1. LiS$_{8}$Sn$_{4}$ (R$\bar{3}$m): r2SCAN+rVV10 ΔE$_{f}$ -0.62 eV/atom
2. InLiO$_{7}$P$_{2}$ (P2$_{1}$): HSE06 ΔE$_{f}$ -2.28 eV/atom
3. SiSnTe$_{3}$ (P$\bar{3}$1m): r²SCAN ΔE$_{f}$ -0.19 eV/atom
4. Fe$_{5}$Ni$_{2}$ (I4/mmm): r²SCAN ΔE$_{f}$ -0.03 eV/atom
5. CaO$_{7}$Sb$_{3}$ (P2$_{1}$/c), no spin: r²SCAN ΔE$_{f}$ -1.69 eV/atom
6. Ba$_{3}$Nb$_{2}$O$_{9}$Zn (P$\bar{3}$m1): r²SCAN ΔE$_{f}$ -3.02 eV/atom
7. Ho$_{3}$S$_{7}$Sc$_{2}$ (Cm): PBEsol ΔE$_{f}$ -2.10 eV/atom
8. Cu$_{2}$MgO$_{8}$P$_{2}$ (P2$_{1}$/c): HSE06 ΔE$_{f}$ -2.03 eV/atom
9. RbReO4 (I41/a): HSE06 ΔE$_{f}$ -1.87 eV/atom [experiment: formation enthalpy = -1102.9 kJ/mol (298 K)]
10. Mn4Al11 (P-1): r²SCAN ΔE$_{f}$ -0.22 eV/atom [experiment: formation enthalpy = -318.1 kJ/mol]
11. GaGd$_{3}$O (Pnma): r²SCAN ΔE$_{f}$ -1.54 eV/atom
12. NTiZr (I4$_{1}$md): r²SCAN ΔE$_{f}$ -1.33 eV/atom